ThCr2Si2-type SmIr2Si2: calculated and measured properties

Lattice constant a
- calculated, PBEsol: 4.061 Å
- expt.: 4.067 Å (low-temperature phase, ThCr2Si2 type, 300 K, powder XRD)

Lattice constant c
- calculated, PBEsol: 10.09 Å
- expt.: 10.018 Å (low-temperature phase, ThCr2Si2 type, 300 K, powder XRD)